## HfNi3 (space group P6_3/mmc, hexagonal)
DFT (r2SCAN) results
density of states N(E) averaged over approximately EF ± 0.2 eV: 0.237 states/eV per atom

## A15 tungsten, (111) surface plane, thickness t = 8.4 Å
DFT (PBEsol) results
surface energy per unit area: 3.9 J m⁻²
lab value: W (Im-3m): mean surface energy = 2.9 J/m² (crystal-vapor)

## ordered Cd0.5Hg0.5S0.125Se0.125Te0.75 (space group Pmm2, orthorhombic)
AM05 results
remark: doubtful: it includes the strain energy of another functional's geometry
alloy formation enthalpy from the Pmm2 parent compounds Cd8SSeTe6 and Hg8SSeTe6: 3.730 meV per atom

## CsCl-type cobalt monosilicide (space group Pm-3m, cubic), (110) surface plane, thickness t = 11.7 Å
vdW-DF results
density of states N(E) averaged over approximately EF ± 0.2 eV: 0.618 states/eV per atom
spin polarization near the Fermi level: -15.07 %
maximum local spin moment: 0.561 μ_B

## ordered Ta0.5Nb0.5MoAl6 (space group Pmmm, orthorhombic), tungsten substituting for molybdenum, 1 in every 4 substituted
rev-vdW-DF2 results
remark: doubtful: it includes the strain energy of another functional's geometry
substitutional energy: 0.5 eV

## beta-silicon nitride (space group P6_3/m, hexagonal), (0001) surface plane, thickness t = 5.8 Å
DFT-LDA results
electron affinity: 4.2 eV
lab value: Si3N4 (amorphous): electron affinity = 2 eV

## BaBrSb (space group Fdd2, orthorhombic)
DFT (PBEsol) results
average volume per atom: 38 Å³ per atom

## TaMoS2Se2 (space group R3m)
optB88-vdW results
density of states N(E) averaged over approximately EF ± 0.4 eV: 0.349 states/eV per atom

## AuPd2Sn2 (space group P3m1, trigonal), (11-20) surface plane, thickness t = 6.7 Å
PET-OMat-S (machine-learned potential) results
surface energy per unit area: 0.7 J m⁻²

## Al4As3BSb2 (space group Imm2, orthorhombic)
PBE+D4 results
remark: doubtful: it includes the strain energy of another functional's geometry
alloy formation enthalpy from the Imm2 parent compounds Al4BSb5 and Al4BAs5: 34.28 meV per atom

## ordered CaInSb0.25As0.75 (space group R3m, rhombohedral), neutral vacancy on the calcium sublattice (site 2 of 2), calculated in a cell of 24 atoms
hybrid DFT (HSE06) results
theoretical energy gap between occupied and unoccupied states: 0.000 eV

## TaSi3C4 (space group P3m1), (11-20) surface, 7.9 Å film
DFT (r2SCAN) results
work function: 4.2 eV

## PtTe (space group R-3m, rhombohedral), gallium substituting for platinum, 1 in every 14 substituted
DFT (PBE) results
density of states N(E) averaged over approximately EF ± 0.4 eV: 0.471 states/eV per atom

## ClHNa2 (space group R-3m, rhombohedral), (11-20) surface plane, thickness t = 3.7 Å
DFT (PBEsol) results
slab thickness d between the centres of the outermost atoms: 2.403 Å
shortest interatomic distance: 2.152 Å

## ordered BiSbS1.5Te1.25Se0.25 (space group Pm, monoclinic)
r2SCAN+rVV10 results
remark: doubtful: it includes the strain energy of another functional's geometry
alloy formation enthalpy from the R3m parent compounds Bi2Sb2S3Te3 and Bi2Sb2S3Se3: -4.085 meV per atom

## ordered Zr0.5Ti0.5O2 (space group I4_1/a, tetragonal)
DFT (PBEsol) results
density: 5.288 g/cc
average nearest-neighbor distance: 1.895 Å
unit-cell parameter a: 4.949 Å
c lattice constant: 10.41 Å
average distance d_avg from Ti to the 4 nearest atoms: 1.846 Å
lab value: Zr0.5Ti0.5O2 (orthorhombic, Pbcn): density = 5.15 g/cm³ (theoretical density from unit cell)

## L12 TiZn3
DFT (PBEsol) results
average volume per atom: 14 Å³ per atom
lab value: volume = 15.20 Å³/atom (diffraction)

## PtSi2Ti (space group Pmn2_1, orthorhombic), (100) surface plane, thickness t = 4.0 Å
DFT (PBEsol) results
density of states N(E) averaged over approximately EF ± 0.2 eV: 0.608 states/eV per atom

## GeN4Si2 (space group P2_1/m, monoclinic), (010) surface plane, thickness t = 4.4 Å
DFT (r2SCAN) results
electron affinity: 5.2 eV

## BaTe6Zr (space group Amm2, orthorhombic), freestanding sheet, 2L
DFT (r2SCAN) results
density of states N(E) averaged over approximately EF ± 0.2 eV: 0.338 states/eV per atom

## SeTe (space group P4/mmm, tetragonal)
DFT (r2SCAN) results
density of states N(E) averaged over approximately EF ± 0.4 eV: 0.603 states/eV per atom

## HfLa2O7Ti (space group Imma, orthorhombic)
DFT (r2SCAN) results
density: 6.895 g/cc
average nearest-neighbor distance: 2.090 Å
unit-cell parameter a: 7.483 Å
lattice parameter b: 7.491 Å
c lattice constant: 10.59 Å
average distance d_avg from Ti to the 6 nearest atoms: 1.995 Å

## ZrTiSi2 (space group Pmn21)
DFT (PBE) results
average volume per atom: 16 Å³ per atom

## ordered Sn0.5Ge0.5N (space group Ima2, orthorhombic), (010) surface plane, thickness t = 11.5 Å
DFT (PBEsol) results
surface energy per unit area: 1.2 J m⁻²